Simulation summary

formula  symmetry  case  method  remark  result  measured
Cd3ZnSTe3  R3m  (11-20) surface, 6.6 Å film  PBEsol  -  calculated smallest direct gap 1.547 eV  -
MgSi$_{2}$O$_{5}$  Cmcm  -  HSE12s  -  calculated smallest direct gap 7.249 eV; hole mass (harmonic mean over directions) 2.668 m_e  -
Cu$_{2}$BeBr$_{4}$  I-42m  (100) face, 8.4 Å thin film  HSE06  -  calculated smallest direct gap 4.045 eV  -
CaSrTe$_{4}$  P4/nbm  (100) face, 6.8 Å thin film  LDA  -  calculated smallest direct gap 1.161 eV  -
In₂GaAlTe₄  I4̄2m  -  r2SCAN  doubtful: the gap is so narrow that the bands may be crossed or inverted  calculated smallest direct gap 0.165 eV  -
Cu$_{2}$MgSiSe$_{4}$  I-42m  (100) face, 11.3 Å thin film  HSE06  -  calculated smallest direct gap 2.052 eV  -
Sb$_{6}$Se$_{4}$Te$_{5}$  C2/m  -  HSE06+D3(BJ)  -  calculated smallest direct gap 0.167 eV  -
Mg$_{2}$SiO$_{4}$ (magnesium orthosilicate)  Fddd  (001) face, 13.5 Å thin film  LDA  -  calculated smallest direct gap 3.401 eV  bulk Mg2SiO4 (forsterite, olivine, Pnma): band gap = 8.8 eV (approximate)
Sr$_{2}$AsCl  R-3m  -  HISS  -  calculated smallest direct gap 2.247 eV  -
Bi3SbS6  -  (110) film, about 8 Å thick (on the ordered crystal's own axes)  PBEsol  -  calculated smallest direct gap 0.777 eV  -
InKGe$_{2}$O$_{6}$  C2/c  (001) face, 10.9 Å thin film  LDA  -  calculated smallest direct gap 1.297 eV  -
HgCd$_{3}$S$_{2}$Se$_{2}$  R3m  (11-20) face, 10.5 Å thin film  HSE06  -  calculated smallest direct gap 1.917 eV  -
HfK$_{2}$H$_{6}$  P-62m  (10-10) face, 21.7 Å thin film  PBEsol  -  calculated smallest direct gap 3.333 eV  -
Li5NBr2  Immm  (010) surface, 6.0 Å film  HSE06  -  calculated smallest direct gap 3.015 eV  -
CdSbO2F  P21/m  sheet, 1 layer  TASK  -  calculated smallest direct gap 3.916 eV  -
HfTeSe4  C2/m  sheet, 2 layers  rVV10  -  calculated smallest direct gap 0.812 eV  -
Zn$_{2}$Cd$_{3}$MgS$_{6}$  P31m  (10-10) face, 12.0 Å thin film  HSE06  -  calculated smallest direct gap 3.140 eV  -
MgBa$_{3}$Ge$_{2}$  Ibam  (010) face, 7.7 Å thin film  r2SCAN  -  calculated smallest direct gap 0.365 eV  -
Ac$_{2}$CsF$_{7}$  Cmmm  (100) face, 3.9 Å thin film  HISS+SOC  -  calculated smallest direct gap 7.543 eV  -
CsSnS3  -  (110) film, about 7 Å thick  HSE06  -  calculated smallest direct gap 3.115 eV  -
ZnCd$_{3}$S$_{2}$Te$_{2}$  P3m1  (11-20) face, 10.7 Å thin film  HSE06  -  calculated smallest direct gap 2.144 eV  -
HgAsP  -  (11-20) film, thickness: approx. 9 Å, indexing: ordered cell, substitution: N for outermost P  HSE12s  -  calculated smallest direct gap 0.689 eV  -
ZnCdO$_{2}$  Pna2$_{1}$  (010) face, 13.7 Å thin film  LDA  -  calculated smallest direct gap 0.488 eV  -
Mg2Cd3Te5  R3m  (11-20) surface, 9.2 Å film  HSE06  -  calculated smallest direct gap 2.561 eV  Cd0.6Mg0.4Te (alloy, F-43m): band gap = 2.35 eV (film, 5 K)
MoWSSe$_{3}$  Pmc2$_{1}$  sheet, 2L  LDA  -  calculated smallest direct gap 1.377 eV  -
Al2GaPAs2  Imm2  -  HSE06@PBE  -  calculated smallest direct gap 2.428 eV  -
ZnHgSSe  R3m  (11-20) face, 8.1 Å thin film  PBEsol  -  calculated smallest direct gap 1.227 eV  -
TaYN$_{2}$O  Pnma  (001) face, 11.0 Å thin film  r2SCAN+rVV10  -  calculated smallest direct gap 2.296 eV  bulk TaYN2O (alloy, Pnma): band gap = 2.1 eV (diffuse reflectance)
NiO2  R-3m  -  HSE12  -  calculated smallest direct gap 3.361 eV  -
AcBr$_{2}$I  Cmcm  -  PBEsol  -  calculated smallest direct gap 2.944 eV  -
Au$_{2}$BrI  P4$_{2}$cm  sheet, number of layers: 1  HSE06+D3(BJ)  -  calculated smallest direct gap 2.968 eV  -
Zn$_{2}$Pb$_{3}$S$_{5}$  C2/m  (010) face, 6.1 Å thin film  r2SCAN  -  calculated smallest direct gap 1.009 eV  -